Relaxed structures from a DFT study of Er on B's site in BN (F-43m)

They can include metastable forms and reference structures, such as a clean host or a free molecule. Learned potentials proposed many of the starting structures, and made any amorphous part.

A periodic cell (B63ErN64), relaxed in r2SCAN with forces of up to 0.30 eV/Å left:
128
Lattice="-7.2194 0 7.2194 0 7.2194 7.2194 -7.2194 7.2194 0" pbc="T T T"
Er -7.223 7.221 0.029
B -1.805 3.609 1.805
B -3.61 5.414 1.805
N -2.707 2.705 2.704
N -4.514 4.512 2.704
N -6.325 6.323 2.703
N -8.115 8.113 2.703
B -1.806 1.804 3.61
B -3.611 3.608 3.609
B -5.415 5.413 3.61
B -1.806 5.413 3.607
B -7.219 7.219 3.613
B -3.609 7.221 3.611
B -5.407 9.031 3.625
B -7.218 10.83 3.611
N -4.513 2.706 4.51
N -6.316 4.513 4.511
N -2.708 4.511 4.51
N -8.123 6.315 4.512
N -4.515 6.314 4.511
N -9.925 8.123 4.511
N -6.316 8.122 4.512
N -8.124 9.924 4.511
B -3.609 1.805 5.413
B -9.031 3.622 5.408
B -5.414 3.61 5.414
B -1.806 3.607 5.413
B -7.219 5.415 5.415
B -3.612 5.412 5.413
B -9.024 7.219 5.415
B -5.416 7.218 5.415
B -7.221 9.022 5.415
B -3.624 9.03 5.408
B -5.409 10.815 5.408
N -6.322 2.707 6.321
N -8.123 4.513 6.314
N -4.514 4.513 6.312
N -9.925 6.315 6.314
N -6.318 6.316 6.315
N -2.709 6.32 6.319
N -11.731 8.117 6.32
N -8.122 8.12 6.315
N -4.515 8.121 6.314
N -9.925 9.924 6.312
N -6.317 9.924 6.314
N -8.117 11.73 6.321
B -7.218 3.613 7.219
B -9.024 5.414 7.22
B -5.415 5.414 7.218
B -10.826 7.22 7.218
B -7.22 7.218 7.219
B -3.614 7.217 7.218
B -9.025 9.023 7.218
B -5.416 9.023 7.22
B -10.829 10.828 7.222
B -7.222 10.824 7.219
B -3.61 10.828 7.217
B -12.578 9.08 7.26
B -9.082 12.577 7.259
N -8.115 2.706 8.113
N -9.926 4.512 8.121
N -6.315 4.513 8.121
N -11.732 6.323 8.113
N -8.122 6.316 8.119
N -4.515 6.314 8.121
N -9.925 8.123 8.121
N -6.318 8.12 8.119
N -2.708 8.113 8.113
N -8.124 9.923 8.121
N -4.514 9.925 8.121
N -11.69 9.968 8.122
N -9.969 11.689 8.122
N -6.325 11.731 8.113
N -13.303 8.354 8.348
N -8.358 13.3 8.348
B -7.22 5.414 9.023
B -9.024 7.218 9.023
B -5.415 7.219 9.023
B -10.815 9.032 9.033
B -7.22 9.023 9.024
B -3.611 9.023 9.024
B -12.626 10.843 9.032
B -9.033 10.814 9.032
B -5.415 10.828 9.024
B -10.844 12.625 9.032
B -12.575 7.263 9.08
B -14.394 9.082 9.08
B -7.265 12.575 9.08
B -9.083 14.393 9.079
N -8.125 4.512 9.922
N -9.926 6.314 9.922
N -6.316 6.315 9.922
N -8.124 8.122 9.922
N -4.514 8.123 9.922
N -9.927 9.926 9.927
N -6.315 9.924 9.922
N -11.732 11.73 9.927
N -11.689 8.122 9.968
N -13.536 9.968 9.967
N -8.124 11.689 9.967
N -9.969 13.534 9.967
B -7.22 7.218 10.825
B -9.031 9.03 10.816
B -5.415 9.023 10.827
B -10.829 10.828 10.83
B -7.222 10.827 10.83
B -12.627 12.626 10.816
B -9.033 12.625 10.845
B -10.831 14.435 10.83
N -8.118 6.32 11.726
N -9.965 8.122 11.692
N -6.322 8.116 11.727
N -11.731 9.926 11.73
N -8.123 9.964 11.692
N -13.535 11.692 11.692
N -9.928 11.73 11.731
N -11.694 13.534 11.691
B -9.075 7.259 12.58
B -7.261 9.074 12.58
B -14.399 12.582 12.579
B -10.816 12.627 12.627
B -12.583 14.397 12.58
N -8.339 8.337 13.31
N -13.318 13.316 13.308
N -9.965 9.963 13.533
N -11.694 11.692 13.533
B -9.078 9.076 14.394
B -12.581 12.58 14.394

A periodic cell (B63ErN64, charge +2), relaxed in r2SCAN:
128
Lattice="-7.2194 0 7.2194 0 7.2194 7.2194 -7.2194 7.2194 0" pbc="T T T"
Er -7.22 7.225 0.298
N -2.705 2.703 2.691
N -4.515 4.514 2.691
N -6.335 6.335 2.671
N -8.104 8.103 2.671
B -3.626 0.007 3.62
B -1.813 1.812 3.599
B -7.212 3.592 3.62
B -3.61 3.609 3.597
B -0.008 3.626 3.621
B -5.407 5.405 3.599
B -7.22 7.218 3.61
B -3.594 7.21 3.62
B -5.399 9.039 3.641
N -4.51 2.708 4.497
N -6.315 4.516 4.498
N -2.71 4.509 4.496
N -8.123 6.315 4.504
N -4.518 6.313 4.498
N -9.922 8.123 4.498
N -6.317 8.121 4.504
N -8.124 9.921 4.498
B -3.602 1.809 5.392
B -9.025 3.613 5.415
B -5.41 3.615 5.392
B -1.811 3.602 5.391
B -10.825 5.414 5.415
B -7.216 5.415 5.411
B -3.618 5.408 5.392
B -9.023 7.222 5.411
B -5.417 7.215 5.411
B -7.224 9.022 5.411
B -3.615 9.023 5.415
B -5.416 10.824 5.415
N -6.304 2.717 6.309
N -8.118 4.513 6.312
N -4.513 4.511 6.301
N -9.924 6.32 6.312
N -6.317 6.315 6.309
N -2.721 6.302 6.308
N -11.72 8.134 6.309
N -8.123 8.121 6.309
N -4.516 8.116 6.312
N -9.927 9.926 6.301
N -6.322 9.923 6.312
N -8.136 11.719 6.308
B -5.327 1.89 7.182
B -7.209 3.623 7.21
B -3.61 3.609 7.171
B -1.892 5.328 7.181
B -9.021 5.417 7.217
B -5.418 5.416 7.212
B -10.815 7.229 7.21
B -7.22 7.218 7.215
B -3.625 7.208 7.209
B -9.022 9.021 7.212
B -5.419 9.019 7.217
B -7.231 10.814 7.209
B -3.611 10.828 7.217
N -8.102 2.706 8.11
N -9.924 4.513 8.116
N -6.311 4.515 8.12
N -11.73 6.336 8.111
N -8.121 6.317 8.116
N -4.518 6.309 8.119
N -9.922 8.127 8.12
N -6.319 8.119 8.117
N -2.71 8.101 8.11
N -8.129 9.921 8.119
N -4.515 9.923 8.116
N -6.337 11.73 8.11
N -11.67 9.988 8.151
N -9.988 11.669 8.15
N -13.193 8.459 8.341
N -8.461 13.198 8.335
B -9.027 3.617 9.021
B -5.404 3.649 9.039
B -10.821 5.411 9.021
B -7.221 5.419 9.021
B -3.65 5.403 9.038
B -9.019 7.217 9.021
B -5.421 7.219 9.021
B -10.789 9.034 9.038
B -7.219 9.017 9.021
B -3.619 9.025 9.021
B -9.036 10.789 9.038
B -5.413 10.82 9.021
B -7.179 1.916 9.078
B -1.917 7.179 9.076
B -12.522 7.257 9.077
B -7.26 12.522 9.075
N -8.122 4.512 9.919
N -9.926 6.315 9.919
N -6.317 6.315 9.923
N -8.123 8.121 9.923
N -4.513 8.121 9.919
N -9.921 9.92 9.944
N -6.317 9.925 9.919
N -11.737 11.736 9.944
N -11.678 8.143 9.975
N -13.515 9.979 9.975
N -8.143 11.678 9.973
N -9.98 13.514 9.973
B -9.024 5.414 10.818
B -5.419 5.419 10.83
B -7.22 7.218 10.821
B -9.021 9.018 10.829
B -5.416 9.023 10.818
B -10.829 10.828 10.841
B -9.04 12.618 10.858
N -8.124 6.315 11.719
N -9.949 8.118 11.711
N -6.316 8.121 11.72
N -11.729 9.929 11.744
N -8.119 9.947 11.713
N -13.54 11.71 11.712
N -9.93 11.727 11.743
N -11.711 13.538 11.712
B -7.203 5.392 12.591
B -9.049 7.234 12.589
B -5.393 7.202 12.59
B -7.238 9.043 12.59
N -8.266 8.258 13.365
N -13.397 13.397 13.368
N -9.95 9.948 13.538
N -11.71 11.709 13.538
B -9.061 9.056 14.391
B -12.6 12.599 14.392

A periodic cell (B63ErN64, charge +2, atomic moments summing to 2 μB), relaxed in r2SCAN with forces of up to 0.53 eV/Å left:
128
Lattice="-7.2194 0 7.2194 0 7.2194 7.2194 -7.2194 7.2194 0" pbc="T T T"
B -3.612 3.609 0.009
Er -7.231 7.246 0.113
B -3.617 1.808 1.808
B -1.81 3.614 1.809
B -3.603 5.408 1.808
N -2.706 2.703 2.7
N -4.515 4.512 2.7
N -6.326 6.326 2.692
N -8.111 8.11 2.693
B -3.614 0.009 3.612
B -5.41 1.808 3.602
B -1.811 1.81 3.611
B -7.208 3.606 3.611
B -3.611 3.608 3.604
B -0.01 3.613 3.613
B -9.035 5.405 3.634
B -5.409 5.406 3.611
B -1.81 5.407 3.602
B -7.219 7.217 3.619
B -3.606 7.206 3.612
B -5.404 9.033 3.635
N -4.511 2.707 4.507
N -6.315 4.511 4.508
N -2.71 4.508 4.506
N -8.123 6.315 4.509
N -4.514 6.312 4.507
N -9.926 8.123 4.507
N -6.316 8.121 4.509
N -8.125 9.923 4.506
B -3.604 1.809 5.405
B -9.027 3.625 5.41
B -5.408 3.613 5.405
B -1.81 3.603 5.405
B -10.816 5.413 5.41
B -7.217 5.415 5.415
B -3.616 5.406 5.404
B -9.023 7.221 5.416
B -5.417 7.215 5.415
B -7.223 9.021 5.415
B -3.627 9.025 5.409
B -5.414 10.815 5.41
N -6.318 2.703 6.319
N -8.121 4.511 6.314
N -4.511 4.509 6.309
N -9.926 6.317 6.315
N -6.317 6.315 6.313
N -2.708 6.315 6.316
N -11.732 8.12 6.318
N -8.122 8.121 6.313
N -4.514 8.119 6.314
N -9.928 9.926 6.309
N -6.319 9.925 6.314
N -8.123 11.73 6.317
B -7.215 3.62 7.217
B -3.609 3.609 7.203
B -9.022 5.416 7.22
B -5.416 5.414 7.214
B -10.819 7.222 7.217
B -7.22 7.218 7.217
B -3.622 7.213 7.215
B -9.023 9.021 7.214
B -5.419 9.021 7.219
B -12.56 9.093 7.229
B -7.224 10.818 7.216
B -9.091 12.564 7.226
N -8.111 2.7 8.112
N -9.926 4.51 8.12
N -6.314 4.513 8.12
N -11.735 6.324 8.115
N -8.122 6.316 8.118
N -4.514 6.313 8.12
N -9.925 8.123 8.12
N -6.318 8.12 8.118
N -2.705 8.111 8.113
N -8.125 9.923 8.119
N -4.512 9.925 8.119
N -11.686 9.972 8.135
N -9.971 11.687 8.134
N -6.326 11.734 8.114
N -13.26 8.39 8.368
N -8.386 13.27 8.354
B -5.406 3.635 9.032
B -7.222 5.416 9.021
B -3.634 5.405 9.031
B -9.022 7.216 9.021
B -5.418 7.22 9.02
B -10.803 9.032 9.031
B -7.218 9.02 9.02
B -9.033 10.804 9.03
B -5.411 10.821 9.027
B -12.555 7.242 9.087
B -14.412 9.099 9.089
B -7.244 12.558 9.082
B -9.099 14.411 9.084
N -8.124 4.51 9.922
N -9.927 6.313 9.923
N -6.317 6.315 9.922
N -8.123 8.121 9.922
N -4.512 8.122 9.922
N -9.925 9.924 9.93
N -6.315 9.925 9.923
N -11.735 11.734 9.931
N -11.687 8.135 9.969
N -13.523 9.969 9.968
N -8.136 11.688 9.967
N -9.97 13.522 9.966
B -5.414 5.412 10.817
B -7.22 7.217 10.816
B -9.027 9.025 10.813
B -10.829 10.829 10.83
N -8.122 6.317 11.723
N -9.963 8.127 11.695
N -6.319 8.118 11.724
N -11.73 9.929 11.735
N -8.129 9.961 11.696
N -13.534 11.696 11.697
N -9.93 11.728 11.735
N -11.699 13.531 11.697
B -9.076 7.229 12.572
B -7.233 9.071 12.572
B -14.422 12.586 12.577
B -12.587 14.42 12.577
N -8.33 8.32 13.304
N -13.35 13.347 13.324
N -9.959 9.957 13.526
N -11.701 11.7 13.529
B -9.078 9.072 14.413
B -12.588 12.587 14.41

A periodic cell (B63ErN64, charge +1, atomic moments summing to 1 μB), relaxed in r2SCAN with forces of up to 0.20 eV/Å left:
128
Lattice="-7.2194 0 7.2194 0 7.2194 7.2194 -7.2194 7.2194 0" pbc="T T T"
Er -7.219 7.22 0.207
N -2.706 2.704 2.695
N -4.515 4.513 2.695
N -6.331 6.33 2.681
N -8.109 8.107 2.681
B -1.81 1.809 3.604
B -3.61 3.609 3.603
B -0.003 3.62 3.617
B -5.41 5.409 3.603
B -7.22 7.218 3.611
B -3.599 7.216 3.617
B -5.402 9.036 3.635
N -4.511 2.707 4.501
N -6.315 4.514 4.502
N -2.709 4.51 4.501
N -8.123 6.315 4.506
N -4.516 6.313 4.502
N -9.924 8.123 4.502
N -6.317 8.121 4.506
N -8.125 9.923 4.502
B -3.604 1.808 5.402
B -9.026 3.616 5.412
B -5.41 3.614 5.402
B -1.81 3.603 5.402
B -10.822 5.412 5.412
B -7.217 5.415 5.412
B -3.616 5.409 5.402
B -9.024 7.222 5.412
B -5.416 7.215 5.412
B -7.223 9.022 5.412
B -3.617 9.025 5.412
B -5.413 10.821 5.412
N -6.31 2.712 6.313
N -8.12 4.513 6.312
N -4.513 4.512 6.304
N -9.925 6.319 6.312
N -6.317 6.316 6.311
N -2.714 6.309 6.313
N -11.726 8.128 6.313
N -8.123 8.121 6.311
N -4.515 8.118 6.312
N -9.926 9.925 6.304
N -6.32 9.924 6.312
N -8.129 11.725 6.313
B -5.331 1.887 7.218
B -7.211 3.618 7.213
B -3.61 3.609 7.2
B -1.889 5.331 7.218
B -9.022 5.416 7.218
B -5.416 5.414 7.213
B -10.82 7.227 7.213
B -7.22 7.218 7.216
B -3.62 7.21 7.213
B -9.024 9.023 7.213
B -5.418 9.02 7.218
B -7.229 10.819 7.212
N -8.107 2.705 8.111
N -9.926 4.512 8.117
N -6.313 4.514 8.119
N -11.732 6.331 8.111
N -8.121 6.317 8.117
N -4.516 6.311 8.119
N -9.924 8.126 8.119
N -6.319 8.12 8.117
N -2.707 8.106 8.111
N -8.127 9.922 8.119
N -4.514 9.924 8.117
N -11.677 9.98 8.13
N -9.982 11.676 8.13
N -6.333 11.732 8.11
N -13.231 8.426 8.353
N -8.428 13.231 8.353
B -9.026 3.614 9.022
B -5.402 3.638 9.034
B -10.824 5.413 9.022
B -7.22 5.417 9.021
B -3.639 5.4 9.034
B -9.021 7.218 9.022
B -5.418 7.219 9.022
B -10.801 9.036 9.034
B -7.22 9.02 9.022
B -3.616 9.024 9.022
B -9.038 10.799 9.034
B -5.414 10.823 9.021
B -12.542 7.258 9.082
B -14.399 9.115 9.082
B -7.26 12.541 9.082
B -9.117 14.398 9.082
N -8.123 4.511 9.92
N -9.927 6.314 9.92
N -6.317 6.315 9.922
N -8.123 8.121 9.922
N -4.513 8.122 9.919
N -9.924 9.922 9.935
N -6.316 9.926 9.919
N -11.735 11.733 9.935
N -11.683 8.133 9.971
N -13.524 9.974 9.971
N -8.135 11.682 9.971
N -9.976 13.523 9.971
B -9.025 5.413 10.821
B -5.415 5.414 10.825
B -7.22 7.218 10.822
B -3.622 7.221 10.836
B -9.025 9.023 10.825
B -5.415 9.023 10.821
B -10.83 10.828 10.837
B -7.217 10.816 10.837
B -9.038 12.62 10.854
N -8.123 6.316 11.72
N -9.954 8.118 11.704
N -6.317 8.121 11.72
N -11.73 9.928 11.738
N -8.12 9.951 11.704
N -13.539 11.705 11.704
N -9.929 11.728 11.738
N -11.706 13.538 11.704
B -9.058 7.241 12.586
B -7.242 9.055 12.586
B -14.417 12.601 12.586
B -12.601 14.415 12.586
N -8.286 8.282 13.346
N -13.373 13.374 13.346
N -9.954 9.952 13.535
N -11.705 11.704 13.535
B -9.065 9.063 14.392
B -10.83 10.828 14.435
B -12.594 12.593 14.391

A periodic cell (B139ErN140), relaxed in r2SCAN with forces of up to 0.14 eV/Å left:
280
Lattice="0 -10.829 -7.2194 10.829 7.2194 0 7.2194 0 10.829" pbc="T T T"
N 2.769 -8.064 -6.309
N 1.138 -9.691 -6.081
N 9.691 -4.746 -6.083
B 3.636 -9.011 -5.396
B 1.823 -7.193 -5.401
B 5.416 -7.221 -5.409
B 7.195 -5.43 -5.397
B 8.96 -3.655 -5.351
B 10.876 -1.738 -5.351
N 0.909 -8.06 -4.454
N 4.524 -8.118 -4.499
N 2.72 -6.305 -4.507
N 6.308 -6.324 -4.5
N 4.52 -4.51 -4.514
N 8.065 -4.519 -4.453
N 6.319 -2.705 -4.514
N 9.931 -2.711 -4.51
N 2.766 -9.92 -4.45
B 1.818 -9.006 -3.583
B 3.615 -7.214 -3.604
B 7.216 -7.227 -3.599
B 1.81 -5.413 -3.611
B 5.412 -5.415 -3.604
B 9.008 -5.431 -3.58
B 3.62 -3.613 -3.617
B 7.196 -3.611 -3.585
B 10.826 -3.609 -3.604
B 9.023 -1.802 -3.609
B 10.83 0.029 -3.584
N 2.711 -8.109 -2.695
N 6.319 -8.125 -2.699
N 4.513 -6.316 -2.705
N 8.115 -6.326 -2.691
N 2.719 -4.521 -2.714
N 6.306 -4.51 -2.694
N 9.922 -4.515 -2.701
N 4.528 -2.714 -2.716
N 8.119 -2.704 -2.702
N 11.728 -2.701 -2.707
N 6.32 -0.903 -2.71
N 9.923 -0.896 -2.703
N 8.12 0.901 -2.709
N 11.731 0.922 -2.692
B 3.608 -9.019 -1.803
B 5.415 -7.214 -1.807
B 3.615 -5.417 -1.804
B 7.215 -5.41 -1.802
B 10.827 -5.417 -1.801
B 1.822 -3.634 -1.82
B 5.417 -3.614 -1.8
B 9.022 -3.608 -1.802
B 12.625 -3.609 -1.81
B 3.639 -1.821 -1.821
B 7.22 -1.803 -1.802
B 10.824 -1.8 -1.804
B 5.418 -0.002 -1.807
B 9.02 0.002 -1.802
B 12.632 0.011 -1.797
B 7.219 1.801 -1.806
B 10.827 1.813 -1.799
N 1.136 -1.138 -1.136
N 4.505 -8.11 -0.911
N 8.124 -8.125 -0.899
N 2.705 -6.309 -0.9
N 6.319 -6.304 -0.913
N 9.926 -6.32 -0.899
N 4.525 -4.523 -0.9
N 8.122 -4.51 -0.9
N 11.728 -4.512 -0.903
N 2.766 -2.765 -0.909
N 6.319 -2.707 -0.9
N 9.925 -2.705 -0.902
N 13.518 -2.704 -0.919
N 4.518 -0.907 -0.905
N 8.12 -0.901 -0.899
N 11.724 -0.895 -0.904
N 6.316 0.899 -0.902
N 9.922 0.906 -0.9
N 8.116 2.701 -0.903
N 11.732 2.71 -0.901
N 9.93 4.51 -0.896
B 5.399 -9.008 -0.024
B 3.602 -7.209 -0.003
B 7.218 -7.195 -0.023
B 5.419 -5.412 -0.003
B 9.026 -5.413 0.001
B 12.63 -5.416 0
B 3.634 -3.633 -0.001
B 7.221 -3.608 0.002
B 10.827 -3.608 -0.002
B 14.41 -3.606 -0.027
B 1.869 -1.869 -0.046
B 5.417 -1.807 0.002
B 9.023 -1.803 0.001
B 12.622 -1.799 -0.008
Er 0.001 0.001 0
B 3.615 -0.004 0.001
B 7.217 -0.002 0.002
B 10.823 0.005 0
B 5.409 1.796 0.002
B 9.018 1.803 0.002
B 12.63 1.81 0.003
B 7.192 3.581 0.004
B 10.826 3.607 0.003
B 8.959 5.35 0.047
N 6.31 -8.063 0.846
N 15.281 -2.699 0.842
N 4.503 -6.301 0.896
N 8.125 -6.312 0.9
N 11.73 -6.319 0.901
N 2.704 -4.509 0.905
N 6.319 -4.511 0.903
N 9.928 -4.51 0.901
N 13.53 -4.513 0.897
N 4.517 -2.71 0.906
N 8.122 -2.707 0.904
N 11.729 -2.704 0.899
N 2.709 -0.898 0.899
N 6.317 -0.904 0.905
N 9.924 -0.901 0.903
N 13.519 -0.89 0.892
N 4.513 0.899 0.909
N 8.118 0.9 0.906
N 11.723 0.908 0.902
N 6.3 2.688 0.906
N 9.918 2.704 0.909
N 8.061 4.452 0.911
N 11.722 4.512 0.899
B 7.173 -8.961 1.742
B 16.179 -3.563 1.74
B 5.398 -7.191 1.789
B 9.027 -7.219 1.804
B 7.221 -5.412 1.803
B 10.831 -5.412 1.801
B 5.417 -3.609 1.807
B 9.025 -3.609 1.804
B 12.632 -3.607 1.799
B 3.61 -1.806 1.808
B 7.22 -1.806 1.807
B 10.828 -1.803 1.803
B 14.411 -1.786 1.786
B 5.415 -0.005 1.81
B 9.022 -0.001 1.807
B 12.622 0.01 1.802
B 7.211 1.793 1.811
B 10.823 1.806 1.808
B 14.429 1.815 1.805
B 9.005 3.581 1.825
B 12.629 3.612 1.807
B 1.868 0.047 1.872
B 10.779 5.351 1.871
N 6.084 -9.694 2.473
N 8.118 -8.12 2.712
N 6.314 -6.311 2.703
N 9.933 -6.313 2.704
N 4.509 -4.508 2.707
N 8.124 -4.512 2.706
N 11.735 -4.51 2.703
N 15.338 -4.506 2.711
N 6.319 -2.709 2.709
N 9.928 -2.707 2.705
N 13.533 -2.702 2.699
N 4.516 -0.906 2.714
N 8.122 -0.905 2.709
N 11.729 -0.899 2.704
N 15.282 -0.841 2.697
N 6.315 0.895 2.715
N 9.923 0.9 2.711
N 13.517 0.921 2.706
N 8.111 2.69 2.72
N 11.725 2.708 2.712
N 13.532 4.515 2.708
N 11.723 6.323 2.711
N 9.916 4.453 2.769
B 7.22 -7.214 3.607
B 10.858 -7.194 3.611
B 5.412 -5.411 3.608
B 9.029 -5.415 3.605
B 12.642 -5.409 3.608
B 7.221 -3.612 3.608
B 10.834 -3.61 3.604
B 14.436 -3.607 3.607
B 5.417 -1.809 3.612
B 9.026 -1.807 3.609
B 12.635 -1.801 3.604
B 16.18 -1.739 3.56
B 3.635 0.001 3.639
B 7.219 -0.006 3.615
B 10.829 0 3.61
B 14.413 0.03 3.603
B 5.422 1.803 3.621
B 9.021 1.793 3.621
B 12.626 1.812 3.61
B 10.822 3.584 3.64
B 14.436 3.611 3.61
B 12.632 5.414 3.614
B 9.091 -8.961 3.657
N 8.127 -6.317 4.509
N 11.751 -6.302 4.513
N 6.317 -4.513 4.509
N 9.934 -4.514 4.506
N 13.539 -4.511 4.513
N 4.51 -2.709 4.511
N 8.125 -2.711 4.51
N 11.737 -2.708 4.504
N 15.341 -2.711 4.503
N 6.319 -0.907 4.516
N 9.93 -0.905 4.51
N 13.537 -0.898 4.505
N 17.152 -0.899 4.505
N 4.527 0.902 4.532
N 8.121 0.894 4.518
N 11.731 0.902 4.512
N 15.338 0.91 4.512
N 9.925 2.688 4.531
N 13.533 2.711 4.514
N 11.731 4.509 4.52
N 13.537 6.315 4.517
B 7.221 -5.42 5.406
B 10.84 -5.408 5.413
B 5.413 -3.61 5.411
B 9.03 -3.618 5.403
B 12.639 -3.607 5.411
B 7.222 -1.811 5.413
B 10.839 -1.808 5.403
B 14.441 -1.802 5.41
B 5.42 -0.002 5.423
B 9.028 -0.006 5.415
B 12.642 0 5.406
B 16.243 0.004 5.413
B 7.222 1.801 5.42
B 10.829 1.797 5.422
B 14.439 1.81 5.415
B 9.024 3.6 5.424
B 12.634 3.61 5.419
B 14.438 5.411 5.416
N 8.125 -4.529 6.298
N 6.316 -2.713 6.311
N 9.939 -2.718 6.3
N 8.127 -0.911 6.314
N 11.75 -0.904 6.298
N 15.344 -0.902 6.313
N 6.318 0.903 6.32
N 9.931 0.896 6.318
N 13.54 0.904 6.314
N 17.144 0.907 6.318
N 11.733 2.704 6.321
N 15.34 2.71 6.317
N 13.536 4.511 6.32
N 15.338 6.314 6.315
B 7.223 -3.637 7.191
B 9.044 -1.825 7.191
B 12.643 -1.805 7.21
B 7.222 -0.003 7.217
B 10.859 -0.007 7.194
B 14.44 0.001 7.217
B 9.027 1.8 7.222
B 12.639 1.805 7.22
B 16.24 1.806 7.218
B 10.829 3.607 7.221
B 14.439 3.61 7.22
B 16.243 5.412 7.218
N 8.131 -2.768 8.062
N 6.323 -0.899 8.119
N 9.988 -0.913 8.063
N 8.118 0.893 8.122
N 11.739 0.902 8.119
N 9.927 2.703 8.125
N 13.539 2.707 8.121
N 17.143 2.705 8.119
N 15.342 4.513 8.124
B 7.266 -1.871 8.96
B 9.091 -0.05 8.96
B 10.833 1.803 9.024
B 12.635 3.608 9.021
B 16.241 3.608 9.024
B 14.437 5.414 9.022
N 9.931 0.894 9.933
N 11.736 2.708 9.925
N 13.534 4.509 9.924
